Calculated properties

When Cd5SSeTe3 in R3m is calculated with r2SCAN, the energy of formation is -0.6 eV per atom.
When CaSc2O4 in Pnma (+4.5% uniaxial strain along [010]) is calculated with PET-OMAD-S (machine-learned potential), the energy relative to the unstrained cell is 19.57 meV/atom and the uniaxial stress, positive in tension is 11.64 GPa.
We ran PET-OMat-S (machine-learned potential) on K4Ge4As2SbP in Cm (remark: without LO-TO splitting) and found that its top optical phonon is 305 cm⁻¹.
We ran MS2 on VNi2Al in Fm-3m and found that its energy of formation is -0.4 eV per atom.
When Rh2CoAl3 in P4/mmm is calculated with PBEsol+DMFT, the largest lasting moment of a d shell in the paramagnet is 0.248 μB, the largest instantaneous moment of a d shell is 1.356 μB and the mass enhancement of the quasiparticles is 1.410.
When MgCu2SiTe4 in Amm2 (on the lattice of MgCu2GeTe4) is calculated with optB88-vdW, the density of states within about 0.2 eV of the Fermi level is 0.311 states/eV per atom.
When AuCuIn2Sb4 in P3m1 is calculated with PBEsol, the calculated band gap is 0.0 eV.
As measured, SrHfO3 (Pnma) has a band gap of 6.1 eV (film, spectroscopic ellipsometry). When tetragonal SrHfO3 in I4/mcm (at 3 GPa) is calculated with r2SCAN, the calculated smallest direct gap is 4.775 eV.